Computed values

We ran r²SCAN+U on MnNdO₆W (space group P2₁) and found that its cell volume per atom is 12.8 Å3/atom.

We ran r²SCAN on monoclinic CoGe (space group C2/m) and found that its cell volume per atom is 13.0 Å3/atom.

Measurements on Tl3TaS4 (I-43m) find a volume of 28.20 Å³/atom (diffraction). When Tl3TaS4 (space group P-43m) is calculated with HSEsol, the cell volume per atom is 54.7 Å3/atom.

We ran r²SCAN on BaCu₂O₈Pd₄ (space group Cmmm) and found that its cell volume per atom is 13.2 Å3/atom.

We ran HSEsol on silver antimony diselenide (space group P-3m1) and found that its cell volume per atom is 23.3 Å3/atom.

We ran r²SCAN on KO₁₀Pb₂Ta₃ (space group P1) and found that its cell volume per atom is 14.8 Å3/atom.

When CaCd₂ (space group P6/mmm) is calculated with r²SCAN, the cell volume per atom is 25.9 Å3/atom.

We ran r²SCAN on Ag₂IrK₂O₄ (space group C2/m) and found that its cell volume per atom is 20.2 Å3/atom.

We ran r²SCAN+U on B₂HfO₆Sr (space group R-3) and found that its cell volume per atom is 12.1 Å3/atom.

When W3N5H3 (space group R3m) is calculated with r²SCAN, the cell volume per atom is 9.1 Å3/atom.

When Pt₄RbSb₂ (space group Cmcm) is calculated with r²SCAN+rVV10, the cell volume per atom is 22.7 Å3/atom.

We ran r²SCAN on Au₄LaSi₂ (space group Cmmm) and found that its cell volume per atom is 19.1 Å3/atom.

When BaCu₂O₄Pb (space group I4mm) is calculated with r²SCAN, the cell volume per atom is 15.1 Å3/atom.

When Pb2CrWO6 (space group I4mm) is calculated with r²SCAN+U, the cell volume per atom is 12.6 Å3/atom.

When InLiMo₄S₈ (space group F-43m) is calculated with r²SCAN, the cell volume per atom is 18.4 Å3/atom.

When MnFeCo2 (space group P4/mmm) is calculated with r²SCAN, the cell volume per atom is 11.5 Å3/atom.